Calculated properties

1. Pb3Sn2S2Se3 (space group Cm), Sb_{Pb} (site 1 of 3), substitution level 1/9: GGA-PBEsol a-axis lattice constant 7.243 Å, b-axis lattice constant 4.132 Å, cell length c 17.67 Å, mean dopant-site bond length (CN = 6) 2.852 Å, relative change in mean atomic volume -0.870 %
2. WMoC2 (space group Pmm2), Nb_{Mo}, 25% Nb-doped: GGA-PBEsol a-axis lattice constant 2.824 Å, b-axis lattice constant 2.908 Å, cell length c 5.045 Å, mean dopant-site bond length (CN = 6) 2.225 Å, relative change in mean atomic volume 1.334 %
3. InB2N3 (space group P3m1): GGA-PBEsol a-axis lattice constant 2.847 Å, cell length c 14.80 Å
4. InGaAlAs3 (space group Cm), Sn_{Ga} (site 2 of 2), substitution level 1/6: DFT-LDA a-axis lattice constant 15.13 Å, b-axis lattice constant 4.100 Å, cell length c 9.719 Å, mean dopant-site bond length (CN = 4) 2.621 Å, relative change in mean atomic volume 1.884 %
5. NiCrO4 (space group Cmcm): GGA-PBEsol a-axis lattice constant 5.430 Å, b-axis lattice constant 8.088 Å, cell length c 6.055 Å [measured: a = 5.482, b = 8.237, c = 6.147 Å (powder, X-ray diffraction, on the paper's own axes)]
6. K2PtC2 (space group P-3m1), B_{C}, 25% B-doped: r²SCAN a-axis lattice constant 5.229 Å, cell length c 5.259 Å, average distance from the impurity site to its closest neighbour 1.412 Å, relative change in mean atomic volume 4.866 %
7. Na2TaNbO6 (space group R3), Zn_{Na} (site 2 of 2), substitution level 1/6: GGA-PBE a-axis lattice constant 5.488 Å, cell length c 13.84 Å, mean dopant-site bond length (CN = 6) 2.379 Å, relative change in mean atomic volume -1.948 %
8. Ba2SrTi3O9 (space group Pm), Sc_{Ti} (site 1 of 2), substitution level 1/6: r²SCAN a-axis lattice constant 5.672 Å, b-axis lattice constant 3.997 Å, cell length c 8.974 Å, mean dopant-site bond length (CN = 6) 2.099 Å, relative change in mean atomic volume 1.723 %
9. MgTe (space group F-43m): DFT-LDA a-axis lattice constant 6.382 Å [measured: a = 6.42 Å (zincblende)]
10. Ti3NbSi8 (space group Cm): GGA-PBE a-axis lattice constant 7.100 Å, b-axis lattice constant 7.197 Å, cell length c 7.048 Å
11. Cu (space group Fm-3m), Ag_{Cu}, 12.5% Ag-doped: GGA-PBE a-axis lattice constant 3.720 Å, mean dopant-site bond length (CN = 12) 2.630 Å, relative change in mean atomic volume 6.454 %
12. SrSnO3 (space group Imma): GGA-PBEsol a-axis lattice constant 5.718 Å, b-axis lattice constant 8.055 Å, cell length c 5.773 Å, ρ 6.354 g/cm³, ⟨dNN⟩ 2.147 Å, mean interatomic distance between strontium and its 5 nearest neighbouring atoms 2.568 Å [measured: SrSnO3 (perovskite, Pnma): density = 6.434 g/cm³ (from unit-cell volume)]